First-principles data

At the PBEsol level, TlPS3 [Immm] shows a volume of 23.6 Å³ per atom. In experiments on it, the volume is 24.65 Å³/atom (diffraction). At the HSE03+SOC level, Zr4Ta2Si5 [C2/m] shows a volume of 19.6 Å³ per atom. At the r²SCAN level, Mg2HgZnS4 [P3m1] shows a volume of 22.7 Å³ per atom. At the PBEsol level, CoNi3Cu3 [Imm2] shows a volume of 10.8 Å³ per atom.